optPBE-vdW gives tetragonal CoIn$_3$ [P4$_2$/mnm] a calculated VBM–CBM gap of 0.00 eV.

When PbTe (Fm-3m) is measured, the band gap is 0.29 eV (bulk). LDA predicts that hexagonal PbTe [P6$_3$/mmc] (wurtzite starting geometry) has a calculated VBM–CBM gap of 0.99 eV.

Measurements on U2Rh2In (P4/mbm) find a band gap of 0 eV (a metal, no gap). HSE06 predicts that tetragonal U$_2$Rh$_2$In [P4/mbm] has a calculated VBM–CBM gap of 0.00 eV.

OFR2 predicts that cubic ScPtCuGa [F$\bar{4}$3m] has a calculated VBM–CBM gap of 0.00 eV.

HSE06 predicts that hexagonal InPbSb [P6$_3$mc] ((0001)-plane biaxial strain: +1.5%) has a calculated VBM–CBM gap of 0.00 eV.

In experiments on unstrained YSe (Fm-3m), the band gap is 0 eV (a metal, no gap). HSE06 predicts that cubic YSe [Fm$\bar{3}$m] (cell parameters taken from YS) has a calculated VBM–CBM gap of 0.00 eV.

HSE06 predicts that hexagonal Pd$_2$BiTe [P$\bar{6}$m2] (uniaxially strained by +2.4% along [1$\bar{1}$00]) has a calculated VBM–CBM gap of 0.00 eV.

MS-B86bl gives monoclinic C$_{29}$H$_{23}$OP [Cc] a calculated VBM–CBM gap of 3.69 eV.

vdW-DF2 gives orthorhombic TiSe$_3$ [Cmcm] ((010)-plane biaxial strain: -2.4%) a calculated VBM–CBM gap of 0.00 eV.

WC predicts that tetragonal CdSnO$_2$ [I$\bar{4}$2d] (cell parameters taken from CdZnO$_2$) has a calculated VBM–CBM gap of 0.00 eV.

AM05 predicts that Pb3MgSe4 [R-3m] (+1.5% uniaxial strain along [1-100], other dimensions held) has a calculated VBM–CBM gap of 0.46 eV.

HSEsol+SOC gives orthorhombic Ti$_3$MoCo$_2$Si$_3$ [Amm2] ((001)-plane biaxial strain: +2%) a calculated VBM–CBM gap of 0.00 eV.